Formula	Symmetry	Case	Method	Remark	Calculated band gap [eV]	experimental value
(10-11) Pd₃S₂ surface	R32, no. 155	t_film = 8.7 Å	r2SCAN+SOC	-	0.00	-
YTaN₂O	Ima2, no. 46	-	DFT-HSE06	-	1.74	YTaN2O (alloy, Pnma): band gap = 2.1 eV (diffuse reflectance)
MgZn₅Se₆	P-62m, no. 189	-	DFT-HSE06	-	1.26	-
(0001) Co₃Ga₄ surface	R-3m, no. 166	t_film = 19.2 Å	DFT-HSE06	-	0.00	-
TiPd	-	(100) film, about 11 Å thick	DFT-r2SCAN	-	0.00	-
BiSbS3	C2/m	-	evGW@r2SCAN	-	1.15	-
Zr₂TiMoZn₂	Cmmm, no. 65	-	DFT-r2SCAN	-	0.00	-
(010) Y₆CoBr₁₀ surface	P-1, no. 2	t_film = 8.0 Å	r2SCAN+rVV10	-	0.46	-
(0001) ScPt₂Zn₂Ga₂ surface	R-3m, no. 166	t_film = 13.8 Å	DFT (LDA)	-	0.00	-
ScTiCo2	-	(110) film, about 8 Å thick, with Lu for the outermost Sc	DFT-HSE06	-	0.00	-
(100) HfCu₄Zn₄ surface	I4/mmm, no. 139	t_film = 4.2 Å	DFT-HSE06	-	0.00	-
ZrNb₃Ti₂Ge₄	Amm2, no. 38	-	DFT-PBEsol	-	0.00	-
YSc4Hf	Amm2	(010) surface, 9.8 Å film	DFT-HSE06	-	0.00	-
YPd₂Au₈	-	(100) film, film thickness ~7 Å, plane indexed on the ordered lattice, Li replacing the outermost Au atoms	DFT-r2SCAN	-	0.00	-
Pd₂P	Cmc2₁, no. 36	-	SCAN+rVV10	-	0.00	-
(001) Ca₂FeN₂ surface	C2/m, no. 12	t_film = 11.2 Å	DFT-PBEsol	not the ground state	0.00	-